## tetragonal scheelite bismuth vanadate(001) (I41/a), 8.7 Å slab
DFT-r2SCAN results
mean nearest-neighbor separation: 1.830 Å
slab thickness between the outermost nuclei: 7.503 Å

## AgGaTe2 (I-42d)
DFT (LDA) results
remark: doubtful: it includes the strain energy of another functional's geometry
enthalpy of formation: -0.20 eV per atom
measured: formation enthalpy = -140.2 kJ/mol

## RuPdSi2 (P21)
DFT-PBEsol results
computed energy gap: 0.00 eV

## C49-titanium disilicide(100), 7.0 Å slab
DFT-r2SCAN results
N(E) within ~0.2 eV of EF: 0.541 states/eV per atom

## Heusler TiCo2Sn
DFT-PBE results
N(E) within ~0.4 eV of EF: 0.461 states/eV per atom
largest atomic spin magnetic moment: 1.002 Bohr magnetons
measured: ordered moment = 1.03 μB (for Co, Moment per Co)

## GaAlN2(11-20) (P3m1), 4.7 Å slab
PET-OMat-S (machine-learned potential) results
specific surface energy: 2.02 J/m2

## MgCdTe2 (R3m), neutral Te vacancy (next to 3 Cd and 1 Mg), 28-atom cell, from the pure elements
BLYP results
remark: doubtful: it includes the strain energy of another functional's geometry
energy of formation: 1.71 eV

## rutile (titanium dioxide), (001)-oriented surface, 4.4 Å slab
PBE+U results
E_vac − E_CBM: 3.23 eV
measured: TiO2 (rutile, P42/mnm): electron affinity = 4 eV (single crystal, derived from Au barrier height, assuming effective mass 9 m0, Au Schottky barrier)